the (001) TaNbGe surface (Pnma, no. 62) (8.4 Å thick layer) was studied in PBEsol+DMFT, where its max. long-lived d moment (PM state) equals 0.130 Bohr magnetons, its largest equal-time local magnetic moment of any d shell equals 1.749 Bohr magnetons and its QP mass enhancement equals 1.065.

Within HSE, the (11-20) surface of MgPt2Zn2Ga2 (R-3m) (4.3 Å film) (remark: doubtful: it includes the strain energy of another functional's geometry) is found to have a surface energy σ of 1.05 J m-2.

An isolated sheet of mercury(II) selenide (HgSe) was studied in r²SCAN, where its IP equals 5.31 eV.

Within r²SCAN, N_C in Ge₃SiC (C2/m, no. 12) (1-in-6 replacement) is found to have a DOS within ~0.4 eV of EF of 0.130 states/eV per atom.

the (101̄0) GaAl₅ surface (P3̄m1, no. 164) (4.9 Å thick layer) was studied in GGA-PBEsol, where its work function equals 4.17 eV.

Within r²SCAN, Al_Ge (site 1 of 3) in Sn₅Ge₃Si₄ (P3m1, no. 156) (1-in-9 replacement) is found to have a cell parameter a of 4.180 angstrom, a cell parameter along the c axis of 21.08 angstrom, a mean distance between the dopant and its 4 nearest neighbours of 2.571 angstrom and a relative change in volume per atom of 0.047 %.

Within GGA-PBEsol, ordered Cs₀.₅K₀.₅NaTe (P3̄m1, no. 164) is found to have a volume per atom of 36.4 Å³ per atom.

Within HSE, the (100) LaRuNiAs₂ surface (P4/nmm, no. 129) (8.5 Å thick layer) (remark: doubtful: it includes the strain energy of another functional's geometry) is found to have a surface energy σ of 1.31 J m-2.

InAlS2 (P-1) was studied in GGA-PBEsol, where its Debye characteristic temperature from elastic data equals 205.9 K.

Within r²SCAN, Si_Al⁰ (8-fold site) in Fe₅Al₄Si (P4/mmm, no. 123) (40 atoms per supercell) is found to have a DOS within ~0.4 eV of EF of 0.779 states/eV per atom, a spin polarization near the Fermi level of -52.64 % and a largest atomic spin magnetic moment of 1.085 Bohr magnetons.

Within MS-B86bl, BaCaPtAl (R3m, no. 160) (remark: doubtful: it includes the strain energy of another functional's geometry) is found to have a formation enthalpy of -0.61 eV atom⁻¹.

Na₂ZrGe₂SO₆ (P1̄, no. 2) (intermediate pair) was studied in HSE, where its computed largest gap near EF equals 4.537 eV, its computed energy gap between occupied and unoccupied states equals 4.537 eV and its pair association energy (negative favors association) equals -0.578 eV.

the (110) AgSnInSe₃ surface (Cmcm, no. 63) (11.3 Å thick layer) was studied in GGA-PBEsol, where its surface energy σ equals 0.37 J m-2.

Within r²SCAN, Ru_Ir (site 1 of 2) in Sc₂Ir₃Rh₃B₄ (P2/m, no. 10) (1-in-6 replacement) is found to have a substitution energy of 0.01 eV.

Within HSE, the (112̄0) SrPt₂Si surface (P6₂22, no. 180) (7.2 Å thick layer) is found to have a DOS within ~0.2 eV of EF of 0.411 states/eV per atom.

Li₃VOF₅ (P1, no. 1) was studied in HSE (remark: doubtful), where its computed largest gap near EF equals 4.382 eV.

the (112̄0) ordered Hg₀.₅Zn₀.₅S₀.₇₅Te₀.₂₅ surface (P3m1, no. 156) (10.1 Å thick layer) was studied in HSE, where its CBM depth below vacuum equals 4.02 eV.

Pd₇SeTe₈ (C2/m, no. 12) (intermediate pair) was studied in r²SCAN-L, where its DOS within ~0.4 eV of EF equals 0.560 states/eV per atom.

In experiments on Fe3Ge (Pm-3m), the ordered moment is 2.2 μB (for Fe, by magnetisation measurements). Fe3Ge (Pm-3m) was studied in r²SCAN+rVV10, where its DOS within ~0.4 eV of EF equals 0.452 states/eV per atom, its spin polarization near the Fermi level equals -5.16 % and its largest atomic spin magnetic moment equals 2.749 Bohr magnetons.

The (101) surface of Sc5PtAu4 (P4/mmm) (9.9 Å film) was studied in GGA-PBEsol, where its surface energy σ equals 1.62 J m-2.

The (11-20) surface of KLiRhF6 (P312) (10.5 Å film) was studied in HSE, where its CBM depth below vacuum equals 6.88 eV.

Within LAK, Al4PAs3 (Pm) is found to have a computed largest gap near EF of 2.307 eV and a computed energy gap between occupied and unoccupied states of 2.307 eV.

BaPtIn₃ (P4/nmm, no. 129) was studied in HSE, where its computed electronic band gap equals 0.00 eV.

Cl_Br (site 2 of 2) in ScTl₂InBr₆ (R3, no. 146) (1-in-18 replacement) was studied in HSE, where its computed largest gap near EF equals 3.482 eV and its computed energy gap between occupied and unoccupied states equals 3.482 eV.

Within GGA-PBEsol, CsRbO₂Cl (Cm, no. 8) is found to have a formation enthalpy of -1.27 eV atom⁻¹.

Ru4AlGe5 (Amm2) was studied in r²SCAN, where its volume per atom equals 14.3 Å³ per atom.

V_Zn⁰ in La₂Rh₃ZnSi₄ (P4̄m2, no. 115) (40-atom host supercell, chemical potentials taken from the elemental phases) was studied in HSE (remark: doubtful: it includes the strain energy of another functional's geometry), where its ΔEf equals 1.46 eV.

A thin (101̄1)-oriented layer of MgZr₂ (thickness of about 14 Å, with substitution of the outermost Mg by In) was studied in WC, where its DOS within ~0.2 eV of EF equals 1.061 states/eV per atom.

Within rSCAN, Siᵢ⁰ in Ta₂RuNiSi₂ (R3m, no. 160) (24-atom host supercell, chemical potentials taken from the elemental phases) (remark: doubtful: it includes the strain energy of another functional's geometry) is found to have a ΔEf of 1.88 eV.

Ta₂NbMoB₄ (Amm2, no. 38) was studied in PBEsol+SOC, where its DOS within ~0.4 eV of EF equals 0.316 states/eV per atom.

Within SevenNet-l3i5 (machine-learned potential), V_Pt⁰ in Pt₂NiGe₄ (R3̄m, no. 166) (28-atom host supercell, chemical potentials taken from the elemental phases) is found to have a ΔEf of 1.41 eV.

the (100) Nb₈In surface (I4/mmm, no. 139) (9.8 Å thick layer) was studied in GGA-PBEsol, where its work function equals 3.96 eV.